Relaxed structures from a DFT study of Ir on Ti's site in PbTiO3 (P4mm)

They can include metastable forms and reference structures, such as a clean host or a free molecule. Learned potentials proposed many of the starting structures, and made any amorphous part.

A periodic cell (IrO69Pb23Ti22, charge +3, atomic moments summing to 1.8 μB), relaxed in r2SCAN:
115
Lattice="-11.5269 3.8423 0 0 -11.5269 4.4826 -3.8423 7.6846 8.9651" pbc="T T T"
O -1.913 0.002 1.645
O -11.526 1.926 1.644
O -9.605 3.838 1.582
O -3.838 -1.916 1.677
O -9.605 -0.012 1.679
O -5.769 0.004 1.679
O -7.687 1.929 1.654
O -3.851 1.924 1.686
Ti -5.756 -1.917 2.118
Ti -1.922 -1.923 2.122
Ti -9.607 1.878 2.097
Ti -5.773 1.92 2.138
Ti -1.963 1.921 2.104
Ti -9.604 -1.93 2.16
O -9.606 5.761 3.592
O -5.731 -5.77 3.91
O -1.906 -5.775 3.883
O -9.607 -1.903 3.917
O -5.767 -1.933 3.886
O -1.909 -1.921 3.881
O -9.607 1.91 3.852
O -5.784 1.927 3.895
O -1.919 1.912 3.856
O -9.601 -5.766 4.085
Pb -7.569 -7.793 4.497
Pb -11.628 -3.728 4.508
Pb -7.566 -3.72 4.512
Pb -3.836 -7.677 4.565
Pb -3.807 -3.822 4.58
Pb -11.52 0.041 4.577
Pb -7.674 0.035 4.59
Pb -3.841 0.005 4.587
Pb -11.535 3.84 4.568
Pb -7.674 3.833 4.579
Pb -3.837 3.841 4.585
O -5.766 -7.683 6.139
O -1.908 -7.679 6.145
O -11.526 -5.762 6.065
O -7.678 -5.766 6.076
O -9.601 -3.838 6.08
O -5.761 -3.838 6.145
O -11.517 -1.924 6.149
O -11.518 1.939 6.147
O -13.435 3.845 6.134
O -5.768 3.844 6.14
O -9.603 3.863 6.139
O -11.508 5.763 6.135
O -7.703 5.767 6.131
O -13.432 7.677 6.143
Ir -9.602 -5.764 6.241
O -3.824 -5.76 6.175
O -1.907 -3.837 6.161
O -7.678 -1.923 6.159
O -3.835 -1.915 6.164
O -9.603 0.019 6.176
O -5.763 0.005 6.167
O -7.686 1.938 6.164
O -3.835 1.925 6.165
Ti -5.707 -5.755 6.595
Ti -1.901 -5.747 6.628
Ti -9.598 -1.867 6.602
Ti -5.746 -1.909 6.627
Ti -1.913 -1.913 6.616
Ti -9.607 1.949 6.629
Ti -5.755 1.921 6.621
Ti -13.439 5.753 6.61
Ti -5.774 5.761 6.579
Ti -9.609 5.761 6.655
O -5.753 -5.762 8.349
O -5.762 5.778 8.346
O -13.425 -1.909 8.387
O -9.606 -1.906 8.357
O -5.744 -1.926 8.387
O -13.437 1.932 8.375
O -9.624 1.944 8.388
O -5.751 1.924 8.383
O -13.436 5.74 8.372
O -9.611 5.76 8.413
O -13.439 9.572 8.372
Pb -7.67 -3.828 9.048
Pb -3.948 7.571 8.973
Pb -11.542 -3.836 9.056
Pb -3.814 -3.822 9.09
Pb -11.537 0.025 9.096
Pb -7.683 0.01 9.066
Pb -3.821 -0.02 9.096
Pb -11.546 3.816 9.105
Pb -7.687 3.836 9.074
Pb -3.844 3.803 9.051
Pb -11.534 7.647 9.062
Pb -7.708 7.682 9.06
O -3.839 -5.758 10.647
O -9.606 -3.86 10.614
O -5.766 -3.841 10.619
O -11.525 -1.923 10.627
O -7.686 -1.93 10.618
O -9.607 0.001 10.648
O -5.758 -0.005 10.646
O -7.681 1.921 10.646
O -5.756 3.843 10.635
O -3.815 -1.929 10.722
O -13.44 0.022 10.719
O -11.548 1.921 10.732
O -3.834 1.911 10.652
O -13.45 3.812 10.731
O -9.606 3.838 10.66
O -11.532 5.754 10.665
Ti -13.445 -1.933 11.095
Ti -9.602 -1.935 11.062
Ti -5.765 -1.922 11.094
Ti -9.597 1.922 11.116
Ti -5.763 1.927 11.079
Ti -13.445 1.915 11.232
O -9.62 -1.921 12.832
O -5.794 -1.927 12.854

A periodic cell (IrO69Pb23Ti22, charge -3), relaxed in r2SCAN:
115
Lattice="-11.5269 3.8423 0 0 -11.5269 4.4826 -3.8423 7.6846 8.9651" pbc="T T T"
Pb -11.505 3.887 0.106
O -3.844 -1.938 1.668
O -9.609 -0.013 1.684
O -5.763 0.001 1.662
O -1.955 -0.019 1.711
O -11.54 1.874 1.722
O -7.684 1.905 1.702
O -3.849 1.916 1.656
O -9.627 3.747 1.824
Ti -9.624 -1.939 2.077
Ti -5.775 -1.926 2.078
Ti -5.776 1.946 2.127
Ti -1.911 -1.919 2.151
Ti -9.612 1.926 2.195
Ti -1.919 1.908 2.155
O -9.595 -2.012 3.839
O -5.797 -1.948 3.839
O -5.88 -5.752 3.862
O -1.897 -5.792 3.895
O -1.934 -1.933 3.907
O -5.759 1.926 3.885
O -1.895 1.934 3.932
O -9.608 1.935 3.974
Pb -3.868 -7.69 4.599
Pb -7.81 -7.618 4.629
Pb -11.509 -3.926 4.59
Pb -7.776 -3.913 4.628
Pb -3.872 -3.84 4.585
Pb -11.53 0.009 4.594
Pb -7.688 0.002 4.561
Pb -3.832 0.007 4.584
Pb -3.853 3.859 4.575
Pb -11.4 3.98 4.582
Pb -7.802 3.975 4.579
O -9.633 5.773 4.615
O -1.938 -7.689 6.129
O -3.834 -5.755 6.124
O -1.941 -3.833 6.13
O -7.687 -1.903 6.115
O -3.853 -1.911 6.123
O -9.597 -0.004 6.129
O -5.764 0.008 6.113
O -7.687 1.913 6.137
O -3.862 1.921 6.142
O -5.733 -7.682 6.186
O -11.614 -5.775 6.223
O -5.745 -3.834 6.154
O -11.534 -1.886 6.16
O -11.53 1.903 6.178
O -13.471 3.855 6.175
O -5.753 3.854 6.168
O -13.459 7.692 6.176
O -9.606 3.804 6.323
O -11.581 5.769 6.341
O -7.637 5.775 6.31
Ir -9.585 -5.756 6.355
O -9.607 -3.75 6.378
O -7.589 -5.755 6.474
Ti -1.918 -5.779 6.576
Ti -9.612 -1.934 6.647
Ti -5.796 -1.921 6.578
Ti -1.915 -1.902 6.58
Ti -9.599 1.898 6.616
Ti -5.792 1.951 6.574
Ti -13.482 5.785 6.644
Ti -9.608 5.78 6.605
Ti -5.734 5.779 6.627
Ti -5.777 -5.765 6.679
O -13.463 -1.967 8.33
O -5.829 -1.904 8.331
O -13.465 1.926 8.342
O -5.788 1.931 8.335
O -13.428 9.711 8.326
O -9.576 -1.887 8.437
O -9.565 1.857 8.379
O -13.523 5.8 8.404
O -5.705 5.779 8.394
O -5.698 -5.77 8.472
O -9.594 5.773 8.465
Pb -7.845 -3.967 9.044
Pb -3.898 -3.882 8.967
Pb -11.497 -0.051 8.991
Pb -3.903 0.041 8.981
Pb -11.484 3.895 8.982
Pb -7.702 3.864 9.05
Pb -11.425 -3.956 9.061
Pb -7.704 -0.012 9.062
Pb -3.856 3.861 9.086
Pb -7.716 7.648 9.063
Pb -11.515 7.697 9.062
O -3.902 -1.912 10.425
O -13.46 -0.044 10.44
O -11.515 1.92 10.512
O -13.47 3.869 10.501
O -3.824 -5.759 10.624
O -5.74 -3.845 10.638
O -11.518 -1.897 10.628
O -9.615 0.016 10.637
O -5.761 0.012 10.61
O -3.869 1.929 10.621
O -9.619 3.834 10.599
O -5.782 3.831 10.643
O -11.539 5.759 10.598
O -7.692 -1.893 10.685
O -7.7 1.921 10.67
O -9.609 -3.781 10.81
Ti -13.483 1.906 10.788
Ti -13.432 -1.913 11.044
Ti -5.775 -1.943 11.033
Ti -9.613 -1.884 11.139
Ti -9.643 1.922 11.065
Ti -5.784 1.915 11.103
O -13.602 1.807 12.496
O -5.66 -1.922 12.795
O -9.644 -1.855 12.904

A periodic cell (IrO69Pb23Ti22, charge -2, atomic moments summing to 1 μB), relaxed in r2SCAN:
115
Lattice="-11.5269 3.8423 0 0 -11.5269 4.4826 -3.8423 7.6846 8.9651" pbc="T T T"
Pb -11.546 3.826 0.137
O -3.857 -1.953 1.673
O -9.608 -0.032 1.67
O -5.76 -0.024 1.676
O -1.962 -0.032 1.69
O -11.547 1.867 1.696
O -7.675 1.88 1.694
O -3.86 1.896 1.656
O -9.623 3.726 1.774
Ti -9.615 -1.941 2.121
Ti -5.775 -1.937 2.125
Ti -1.93 -1.937 2.143
Ti -5.763 1.911 2.144
Ti -9.612 1.897 2.165
Ti -1.939 1.909 2.153
O -9.636 -5.777 3.803
O -5.81 -5.759 3.893
O -1.912 -5.793 3.9
O -9.603 -1.96 3.881
O -5.799 -1.962 3.886
O -1.937 -1.943 3.898
O -9.615 1.891 3.937
O -5.75 1.901 3.899
O -1.931 1.912 3.926
O -9.606 5.776 4.338
Pb -11.42 3.957 4.537
Pb -7.786 3.961 4.543
Pb -7.701 -7.705 4.649
Pb -3.856 -7.687 4.603
Pb -11.549 -3.846 4.631
Pb -3.851 -3.84 4.602
Pb -11.531 0.022 4.598
Pb -7.688 0.02 4.592
Pb -3.828 0.007 4.592
Pb -3.846 3.851 4.595
Pb -7.692 -3.834 4.658
O -3.839 -5.752 6.144
O -9.612 0.004 6.149
O -5.737 -7.699 6.19
O -1.959 -7.679 6.173
O -11.641 -5.781 6.218
O -5.737 -3.824 6.187
O -1.941 -3.83 6.16
O -11.548 -1.891 6.177
O -7.675 -1.888 6.176
O -3.841 -1.904 6.154
O -5.754 0.009 6.151
O -11.53 1.915 6.17
O -7.69 1.912 6.162
O -3.856 1.921 6.161
O -9.605 3.814 6.217
O -5.755 3.85 6.173
O -13.458 3.851 6.165
O -11.56 5.764 6.225
O -7.652 5.77 6.221
O -13.455 7.683 6.173
O -7.589 -5.761 6.343
O -9.613 -3.744 6.299
Ir -9.616 -5.772 6.409
Ti -1.933 -5.756 6.621
Ti -5.763 -1.906 6.626
Ti -1.91 -1.901 6.605
Ti -9.608 1.909 6.616
Ti -5.787 1.942 6.603
Ti -13.471 5.768 6.625
Ti -9.611 5.767 6.557
Ti -5.744 5.769 6.619
Ti -5.766 -5.764 6.667
Ti -9.615 -1.917 6.654
O -5.714 -5.766 8.445
O -13.472 -1.914 8.376
O -9.613 -1.885 8.43
O -5.761 -1.893 8.381
O -13.45 1.934 8.367
O -9.602 1.896 8.38
O -5.781 1.925 8.364
O -13.478 5.764 8.386
O -9.606 5.756 8.353
O -5.734 5.772 8.386
O -13.432 9.62 8.363
Pb -7.814 -3.955 9.021
Pb -11.431 -3.949 9.025
Pb -3.865 -0.001 9.048
Pb -11.518 3.85 9.027
Pb -3.873 -3.853 9.055
Pb -11.528 -0.024 9.05
Pb -7.696 -0.019 9.077
Pb -7.703 3.839 9.054
Pb -3.852 3.832 9.076
Pb -11.523 7.663 9.058
Pb -7.707 7.657 9.058
O -3.829 -5.759 10.649
O -11.525 -1.905 10.645
O -3.861 -1.912 10.6
O -13.455 -0.007 10.603
O -5.771 0.001 10.64
O -11.529 1.925 10.607
O -3.858 1.912 10.647
O -13.455 3.846 10.597
O -9.618 3.833 10.624
O -5.786 3.821 10.642
O -11.531 5.747 10.629
O -9.611 -3.806 10.714
O -5.754 -3.843 10.653
O -7.698 -1.906 10.669
O -9.622 0.012 10.652
O -7.7 1.914 10.66
Ti -13.46 1.916 11.023
Ti -13.43 -1.93 11.082
Ti -9.617 -1.902 11.114
Ti -5.784 -1.939 11.081
Ti -9.629 1.92 11.098
Ti -5.778 1.91 11.105
O -5.75 -1.929 12.842
O -9.648 -1.886 12.88

A periodic cell (IrO69Pb23Ti22, atomic moments summing to 0.9 μB), relaxed in r2SCAN with forces of up to 0.14 eV/Å left:
115
Lattice="-11.5269 3.8423 0 0 -11.5269 4.4826 -3.8423 7.6846 8.9651" pbc="T T T"
Pb -0.062 -0.095 0.081
O -3.849 -1.944 1.672
O -9.608 -0.023 1.667
O -5.753 -0.011 1.678
O -1.942 -0.019 1.66
O -11.546 1.875 1.665
O -7.671 1.883 1.676
O -3.847 1.907 1.664
O -9.616 3.745 1.666
Ti -5.761 -1.923 2.128
Ti -1.93 -1.931 2.132
Ti -9.609 1.909 2.127
Ti -5.759 1.914 2.138
Ti -1.933 1.925 2.102
Ti -9.607 -1.92 2.152
O -9.606 5.766 3.705
O -5.739 -5.762 3.912
O -1.923 -5.764 3.892
O -9.611 -1.883 3.908
O -5.768 -1.921 3.89
O -1.928 -1.922 3.889
O -9.609 1.912 3.892
O -5.756 1.921 3.893
O -1.912 1.922 3.86
O -9.614 -5.766 4.082
Pb -11.486 3.881 4.522
Pb -7.739 3.882 4.524
Pb -7.623 -7.774 4.571
Pb -3.843 -7.678 4.584
Pb -3.832 -3.814 4.587
Pb -11.589 -3.742 4.583
Pb -7.632 -3.737 4.586
Pb -11.529 0.045 4.587
Pb -7.684 0.043 4.594
Pb -3.833 0.017 4.576
Pb -3.843 3.85 4.57
O -11.584 -5.766 6.099
O -7.632 -5.759 6.106
O -11.527 1.947 6.148
O -13.438 3.86 6.133
O -9.609 3.861 6.133
O -5.769 3.855 6.134
O -11.513 5.77 6.122
O -7.707 5.77 6.125
O -13.438 7.68 6.137
O -5.745 -7.698 6.157
O -1.944 -7.657 6.164
O -3.842 -5.74 6.157
O -5.748 -3.809 6.164
O -1.936 -3.816 6.165
O -9.605 -3.733 6.17
O -11.546 -1.871 6.171
O -7.666 -1.866 6.181
O -3.835 -1.885 6.16
O -9.611 0.031 6.16
O -5.747 0.023 6.16
O -7.69 1.944 6.162
O -3.836 1.941 6.153
Ir -9.608 -5.757 6.274
Ti -5.755 -5.748 6.592
Ti -1.929 -5.73 6.631
Ti -9.606 -1.894 6.63
Ti -5.747 -1.892 6.634
Ti -1.913 -1.893 6.611
Ti -9.613 1.935 6.612
Ti -5.767 1.94 6.605
Ti -13.442 5.764 6.597
Ti -9.615 5.762 6.634
Ti -5.776 5.764 6.583
O -5.776 5.758 8.344
O -5.774 -5.749 8.352
O -13.458 -1.883 8.39
O -9.615 -1.889 8.396
O -5.736 -1.897 8.393
O -13.443 1.947 8.372
O -9.632 1.937 8.373
O -5.763 1.929 8.366
O -13.437 5.744 8.358
O -9.62 5.75 8.388
O -13.445 9.558 8.358
Pb -11.487 -3.872 9.007
Pb -7.735 -3.867 9.008
Pb -3.836 -3.819 9.088
Pb -11.547 0.017 9.092
Pb -7.692 0 9.065
Pb -3.831 -0.014 9.094
Pb -11.554 3.819 9.1
Pb -7.692 3.827 9.065
Pb -3.846 3.813 9.059
Pb -11.538 7.661 9.067
Pb -7.697 7.677 9.06
O -3.844 -5.756 10.636
O -9.612 -3.853 10.618
O -5.771 -3.839 10.631
O -11.531 -1.92 10.627
O -7.695 -1.921 10.629
O -5.768 -0.002 10.649
O -7.694 1.913 10.649
O -5.78 3.829 10.636
O -3.825 -1.922 10.72
O -13.451 0.023 10.719
O -9.619 0.007 10.654
O -11.56 1.922 10.728
O -3.844 1.911 10.655
O -13.454 3.816 10.727
O -9.617 3.832 10.657
O -11.532 5.752 10.658
Ti -13.445 -1.936 11.083
Ti -9.612 -1.926 11.071
Ti -5.782 -1.926 11.097
Ti -9.612 1.923 11.123
Ti -5.773 1.922 11.097
Ti -13.459 1.916 11.242
O -9.62 -1.932 12.833
O -5.806 -1.93 12.854

A periodic cell (IrO69Pb23Ti22, charge +2, atomic moments summing to 2.7 μB), relaxed in r2SCAN:
115
Lattice="-11.5269 3.8423 0 0 -11.5269 4.4826 -3.8423 7.6846 8.9651" pbc="T T T"
O -11.528 1.926 1.649
O -9.607 3.836 1.593
O -3.84 -1.918 1.683
O -9.608 -0.012 1.688
O -5.771 0.005 1.687
O -1.917 0.002 1.653
O -7.689 1.929 1.658
O -3.853 1.924 1.688
Ti -5.758 -1.917 2.122
Ti -1.922 -1.922 2.128
Ti -9.608 1.881 2.103
Ti -5.775 1.922 2.141
Ti -1.962 1.921 2.109
Ti -9.605 -1.93 2.163
O -9.604 5.759 3.6
O -5.731 -5.767 3.912
O -1.909 -5.776 3.885
O -9.607 -1.904 3.919
O -5.771 -1.932 3.888
O -1.908 -1.914 3.886
O -9.608 1.919 3.856
O -5.786 1.932 3.898
O -1.922 1.915 3.861
O -9.605 -5.765 4.092
Pb -7.572 -7.79 4.494
Pb -11.631 -3.728 4.503
Pb -7.567 -3.722 4.508
Pb -3.839 -7.677 4.567
Pb -3.811 -3.821 4.579
Pb -11.523 0.038 4.575
Pb -7.676 0.034 4.588
Pb -3.842 0.006 4.585
Pb -11.536 3.841 4.573
Pb -7.679 3.833 4.581
Pb -3.838 3.839 4.585
O -5.767 -7.682 6.144
O -11.532 -5.762 6.079
O -7.676 -5.763 6.083
O -9.602 -3.835 6.089
O -5.761 -3.836 6.149
O -11.52 1.941 6.149
O -13.438 3.847 6.141
O -5.77 3.845 6.148
O -11.511 5.762 6.146
O -7.705 5.768 6.144
O -1.913 -7.68 6.15
Ir -9.604 -5.763 6.248
O -3.826 -5.759 6.176
O -1.908 -3.837 6.167
O -11.519 -1.923 6.151
O -7.68 -1.922 6.16
O -3.837 -1.914 6.166
O -9.605 0.02 6.181
O -5.766 0.005 6.173
O -7.689 1.938 6.167
O -3.838 1.925 6.169
O -9.605 3.864 6.15
O -13.436 7.676 6.152
Ti -5.713 -5.754 6.598
Ti -1.904 -5.748 6.63
Ti -9.601 -1.871 6.605
Ti -5.749 -1.909 6.63
Ti -1.916 -1.913 6.619
Ti -9.609 1.947 6.634
Ti -5.758 1.921 6.626
Ti -13.442 5.754 6.62
Ti -5.776 5.761 6.588
Ti -9.611 5.762 6.667
O -5.756 -5.757 8.351
O -13.427 -1.911 8.388
O -9.608 -1.911 8.358
O -5.749 -1.926 8.388
O -13.439 1.932 8.375
O -9.626 1.942 8.39
O -5.755 1.923 8.385
O -13.439 5.74 8.379
O -9.615 5.76 8.423
O -5.76 5.778 8.353
O -13.444 9.573 8.376
Pb -3.95 7.573 8.973
Pb -11.543 -3.839 9.06
Pb -7.672 -3.832 9.05
Pb -3.817 -3.823 9.088
Pb -11.54 0.023 9.093
Pb -7.685 0.008 9.063
Pb -3.824 -0.02 9.092
Pb -11.548 3.816 9.106
Pb -7.688 3.836 9.072
Pb -3.846 3.804 9.051
Pb -11.536 7.65 9.062
Pb -7.709 7.682 9.06
O -3.841 -5.759 10.649
O -9.608 -3.861 10.624
O -5.766 -3.842 10.627
O -11.528 -1.925 10.632
O -7.688 -1.931 10.622
O -7.682 1.92 10.648
O -5.757 3.843 10.645
O -3.817 -1.93 10.726
O -13.443 0.022 10.725
O -9.609 0 10.655
O -5.76 -0.006 10.652
O -11.551 1.919 10.738
O -3.836 1.909 10.656
O -13.451 3.81 10.738
O -9.608 3.837 10.667
O -11.535 5.753 10.668
Ti -13.448 -1.932 11.1
Ti -9.603 -1.934 11.069
Ti -5.769 -1.921 11.098
Ti -9.597 1.921 11.119
Ti -5.766 1.926 11.084
Ti -13.447 1.915 11.237
O -9.62 -1.919 12.835
O -5.796 -1.926 12.856

A periodic cell (IrO69Pb23Ti22, charge -3), relaxed in r2SCAN:
115
Lattice="-11.5269 3.8423 0 0 -11.5269 4.4826 -3.8423 7.6846 8.9651" pbc="T T T"
Pb -11.5 3.924 0.2
O -3.843 -1.92 1.677
O -9.611 -0.019 1.695
O -5.78 0.009 1.678
O -1.942 -0.009 1.73
O -7.702 1.908 1.735
O -3.866 1.907 1.694
O -11.538 1.875 1.755
Ti -9.625 -1.931 2.063
Ti -5.778 -1.921 2.077
O -9.641 3.727 2.093
Ti -1.915 -1.918 2.167
Ti -5.789 1.948 2.158
Ti -1.935 1.932 2.212
Ti -9.62 1.917 2.282
O -9.621 -5.558 3.564
O -9.595 -2.031 3.828
O -5.802 -1.941 3.841
O -5.879 -5.795 3.856
O -1.934 -5.781 3.902
O -1.948 -1.945 3.925
O -5.777 1.911 3.917
O -1.935 1.939 3.992
O -9.616 1.824 4.071
Pb -3.885 -7.672 4.63
Pb -11.503 -3.896 4.597
Pb -7.763 -3.861 4.582
Pb -3.869 -3.834 4.605
Pb -11.542 0.009 4.616
Pb -7.686 0.004 4.59
Pb -3.85 0.007 4.605
Pb -3.856 3.86 4.61
Pb -11.402 3.991 4.615
Pb -7.815 3.993 4.607
Pb -7.801 -7.575 4.694
O -9.602 5.806 4.652
O -1.956 -3.846 6.147
O -3.859 -1.911 6.146
O -5.757 -7.677 6.219
O -1.978 -7.683 6.189
O -3.855 -5.759 6.156
O -9.613 -3.786 6.196
O -5.733 -3.832 6.201
O -11.547 -1.912 6.186
O -7.686 -1.92 6.158
O -9.606 -0.04 6.185
O -5.769 0 6.151
O -11.544 1.883 6.2
O -7.692 1.905 6.167
O -3.877 1.92 6.161
O -13.474 3.85 6.207
O -5.753 3.862 6.212
O -13.479 7.705 6.199
O -11.641 -5.746 6.321
O -9.625 3.799 6.325
Ir -9.62 -5.808 6.383
O -7.607 -5.748 6.397
O -11.587 5.769 6.356
O -7.636 5.77 6.374
O -9.622 7.751 6.39
Ti -1.935 -5.78 6.618
Ti -9.619 -1.962 6.644
Ti -5.795 -1.927 6.619
Ti -1.928 -1.905 6.602
Ti -9.606 1.885 6.617
Ti -5.802 1.952 6.602
Ti -13.492 5.789 6.647
Ti -9.602 5.797 6.638
Ti -5.791 -5.743 6.701
Ti -5.729 5.791 6.671
O -9.601 -1.998 8.42
O -13.466 -1.935 8.374
O -5.82 -1.912 8.374
O -13.477 1.899 8.364
O -9.569 1.86 8.383
O -5.802 1.924 8.364
O -13.539 5.819 8.405
O -5.669 5.809 8.437
O -13.456 9.702 8.37
O -5.762 -5.757 8.486
O -9.606 5.753 8.496
Pb -3.892 -3.861 9.024
Pb -11.522 -0.035 9.018
Pb -3.91 0.049 8.989
Pb -11.469 3.917 8.952
Pb -11.432 -3.937 9.101
Pb -7.829 -3.946 9.086
Pb -7.707 -0.012 9.079
Pb -7.706 3.867 9.056
Pb -3.852 3.885 9.102
Pb -11.53 7.731 9.085
Pb -7.7 7.674 9.098
O -13.469 3.892 10.423
O -3.893 -1.902 10.501
O -13.454 -0.009 10.546
O -11.511 1.933 10.493
O -3.831 -5.743 10.642
O -9.627 0.006 10.622
O -5.782 0.01 10.631
O -3.881 1.921 10.639
O -9.612 3.834 10.619
O -11.54 5.75 10.602
O -5.756 -3.837 10.664
O -11.527 -1.902 10.664
O -7.705 -1.896 10.716
O -7.709 1.913 10.658
O -5.797 3.837 10.655
Ti -13.465 1.966 10.822
Ti -13.437 -1.893 11.088
Ti -5.777 -1.928 11.074
Ti -9.645 1.922 11.058
Ti -5.791 1.919 11.109
Ti -9.622 -1.875 11.18
O -5.676 -1.94 12.836
O -9.66 -1.818 12.941

A periodic cell (IrO36Pb12Ti11, charge -3), relaxed in r2SCAN with forces of up to 0.29 eV/Å left:
60
Lattice="7.6846 -3.8423 4.4826 3.8423 7.6846 -4.4826 -3.8423 7.6846 4.4826" pbc="T T T"
O 3.807 5.725 -2.872
Ti 5.731 5.737 -2.392
O 1.989 2.004 -0.706
O 1.835 5.719 -0.704
O 5.734 5.744 -0.622
O 1.89 9.537 -0.628
Pb 7.635 3.847 0.042
Pb 3.832 7.605 -0.007
Pb 0.005 11.518 0.023
Pb 3.864 11.505 0.046
Pb 0.035 7.628 0.122
Pb 7.666 7.69 0.054
Pb 0.126 3.771 0.166
Pb 3.708 3.75 0.271
O 1.79 -0.071 1.475
O -0.073 1.789 1.478
O 7.68 1.896 1.581
O 9.556 3.808 1.602
O 7.697 5.782 1.626
O 0.015 9.645 1.615
O 3.816 9.575 1.639
O 1.927 11.531 1.623
O 5.805 0.006 1.693
O 4.017 1.938 1.664
O 5.86 3.864 1.745
O 1.88 4.024 1.665
O -0.004 5.792 1.716
O 5.771 7.659 1.655
O 1.825 7.693 1.82
Ti 9.586 1.901 2.03
O 3.865 5.71 1.961
Ti 9.588 5.732 2.084
Ti 1.924 9.599 2.111
Ti 5.758 9.604 2.055
Ti 5.79 1.925 2.181
Ti 5.766 5.762 2.176
Ti 1.923 5.78 2.269
Ir 1.44 1.439 2.814
O 5.742 -1.902 3.874
O -1.895 5.749 3.894
O 5.886 5.795 3.936
O 5.699 9.548 3.852
O 1.967 9.669 3.864
O 5.768 1.932 3.966
O 1.864 5.691 4.049
O 2.17 2.177 4.4
Pb 7.647 11.503 4.45
Pb 3.841 3.822 4.512
Pb 3.812 7.709 4.549
Pb -0.099 7.825 4.667
O 5.74 7.675 6.04
O 5.819 -0.025 6.212
O 5.791 3.847 6.172
O -0.035 5.83 6.205
O 3.842 5.756 6.154
O 3.883 1.905 6.258
O 1.873 3.873 6.271
Ti 5.772 5.768 6.508
Ti 5.794 1.906 6.613
Ti 1.909 5.785 6.59

A periodic cell (IrO36Pb12Ti11, charge +4, net moment 1 μB), relaxed in HSE06 with forces of up to 0.28 eV/Å left:
60
Lattice="7.6846 -3.8423 4.4826 3.8423 7.6846 -4.4826 -3.8423 7.6846 4.4826" pbc="T T T"
O 3.858 5.766 -2.793
Ti 5.77 5.69 -2.374
O 5.745 5.726 -0.649
O 1.956 5.795 -0.565
O 1.884 9.618 -0.65
O 1.928 1.918 -0.357
Pb 3.958 3.987 0.041
Pb 7.698 3.844 0.123
Pb 3.815 7.722 0.131
Pb 7.674 7.694 0.145
Pb 3.833 11.494 0.148
Pb -0.051 7.752 0.162
Pb -0.027 11.451 0.171
O 3.769 1.903 1.54
O 1.932 0.03 1.57
O 0.079 1.939 1.564
O 1.92 3.814 1.56
O 3.821 5.765 1.64
O 5.738 -0.003 1.681
Ir 1.928 1.923 1.733
O 7.713 1.921 1.73
O 5.726 3.833 1.665
O 9.637 3.857 1.682
O -0.009 5.753 1.674
O 7.656 5.769 1.685
O 1.923 7.703 1.696
O 5.752 7.702 1.68
O 3.849 9.606 1.699
O 1.93 11.504 1.711
O -0.026 9.595 1.809
Ti 5.872 1.929 2.095
Ti 1.909 5.842 2.103
Ti 9.506 5.764 2.12
Ti 9.638 1.92 2.199
Ti 5.729 5.782 2.152
Ti 1.933 9.597 2.217
Ti 5.761 9.594 2.212
Ti -1.907 9.611 2.334
O 1.927 1.929 3.501
O 5.815 1.898 3.824
O 1.89 5.826 3.835
O 5.738 -1.928 3.909
O -1.912 5.738 3.912
O 5.733 5.765 3.865
O 1.943 9.581 3.937
O 5.796 9.607 3.942
Pb 7.57 11.373 4.534
Pb 7.547 0.165 4.551
Pb 0.152 7.534 4.58
Pb 3.879 3.885 4.686
Pb 3.91 7.636 4.661
O 5.766 -0.001 6.125
O 0.004 5.753 6.124
O 3.829 1.916 6.182
O 1.924 3.828 6.192
O 5.743 3.867 6.262
O 3.868 5.752 6.257
O 5.768 7.652 6.308
Ti 5.745 1.934 6.677
Ti 1.939 5.738 6.676

A periodic cell (IrO36Pb12Ti11, charge +3, net moment 2 μB), relaxed in HSE06 with forces of up to 0.23 eV/Å left:
60
Lattice="7.6846 -3.8423 4.4826 3.8423 7.6846 -4.4826 -3.8423 7.6846 4.4826" pbc="T T T"
O 3.848 5.764 -2.793
Ti 5.772 5.703 -2.377
O 5.747 5.723 -0.651
O 1.952 5.794 -0.565
O 1.893 9.616 -0.632
O 1.92 1.923 -0.382
Pb 11.408 3.717 0.059
Pb 7.696 3.844 0.136
Pb 3.968 3.958 0.056
Pb 3.829 7.717 0.119
Pb 7.671 7.692 0.136
Pb 3.841 11.506 0.132
Pb -0.044 7.741 0.174
Pb -0.03 11.468 0.168
O 1.911 0.029 1.603
O 0.036 1.934 1.591
O 3.807 1.918 1.581
O 1.927 3.808 1.554
O 3.833 5.755 1.636
O 5.746 0 1.675
Ir 1.925 1.925 1.743
O 7.703 1.92 1.733
O 5.741 3.839 1.671
O 9.629 3.854 1.692
O -0.004 5.746 1.691
O 7.667 5.772 1.692
O 1.926 7.699 1.702
O 5.751 7.701 1.674
O 3.853 9.607 1.686
O 1.924 11.511 1.7
O -0.023 9.594 1.801
Ti 5.836 1.925 2.11
Ti 1.925 5.828 2.102
Ti 9.533 5.765 2.137
Ti 9.629 1.919 2.2
Ti 5.745 5.783 2.152
Ti 1.939 9.607 2.196
Ti 5.759 9.596 2.205
Ti -1.915 9.612 2.321
O 1.928 1.913 3.535
O 5.803 1.893 3.839
O 1.934 5.785 3.825
O 5.735 -1.908 3.897
O -1.933 5.72 3.907
O 5.739 5.768 3.866
O 1.96 9.612 3.914
O 5.784 9.6 3.932
Pb 0.137 7.558 4.515
Pb 7.548 0.136 4.55
Pb 3.876 3.88 4.671
Pb 3.898 7.647 4.666
O 5.761 0.001 6.137
O -0.002 5.762 6.133
O 3.826 1.916 6.18
O 1.922 3.832 6.192
O 5.749 3.864 6.264
O 3.865 5.754 6.252
O 5.764 7.656 6.294
Ti 5.74 1.923 6.675
Ti 1.926 5.749 6.663
